Computed values

Formula & Symmetry & System & Theory & Remark & Ionization potential (IP) [eV] & observed \\
\hline
monoclinic ordered GaSe$_{0.75}$S$_{0.25}$ & Cm, monoclinic & nanosheet, 1 layer thick & r²SCAN+D3(BJ) & doubtful & 6.1 & - \\
rhombohedral GeSb$_{2}$SeTe$_{3}$ & R3m, rhombohedral & nanosheet, 1 layer thick & r²SCAN+rVV10 & doubtful & 6.0 & - \\
M'-yttrium tantalate & P2/c, monoclinic & (010) facet, film thickness 16.3 Å & DFT (PBEsol) & - & 7.6 & - \\
HfS$_{3}$ (hafnium trisulfide) & - & nanosheet & HSE06 hybrid DFT & - & 6.6 & - \\
GeSiO4 & P21/c & (001) surface, 4.7 Å film & HSE06@PBE & - & 9.6 & - \\
Cu2WP2Cl2 & - & Nb substituting for W in a sheet, 1 in 4 & r2SCAN meta-GGA & doubtful & 4.6 & - \\
trigonal ordered In$_{0.5}$Al$_{0.5}$N & P3m1, trigonal & (11-20) facet, film thickness 6.7 Å & revPBE+D3(BJ) & - & 5.4 & - \\
Ta$_{2}$MoO$_{8}$ & - & nanosheet & DFT (PBE) & doubtful & 8.9 & - \\
boehmite (HAlO$_{2}$) & Cmc2$_{1}$, orthorhombic & nanosheet, 1 layer thick & PBE+D3 & - & 5.8 & - \\
alpha-germanium selenide & - & nanosheet, layer count 3 & r²SCAN+rVV10 & - & 4.9 & GeSe (orthorhombic (GeS-type, Pnma)): ionisation energy = 5.47 eV (photoemission) \\
BiGaCS & R3m & sheet, 2 layers & HSE06@PBE & doubtful & 6.6 & - \\
fergusonite YNbO4 & C2/c & (010) surface, 10.9 Å film & DFT (PBEsol) & - & 7.1 & - \\
half-Heusler LuNiSb & F-43m, cubic & (110) facet, film thickness 4.4 Å & DFT (PBEsol) & - & 3.6 & - \\
Ruddlesden-Popper Ba2ZrO4 & I4/mmm & (001) surface, 20.2 Å film & DFT (PBEsol) & - & 3.9 & - \\
monoclinic ordered Sb$_{2}$Se$_{1.5}$Te$_{1.5}$ & C2/m, monoclinic & nanosheet, layer count 2 & r²SCAN+D3(BJ) & - & 5.1 & - \\
rock-salt PbSe & Fm-3m & (001) surface, 15.3 Å film & r2SCAN meta-GGA & - & 4.5 & - \\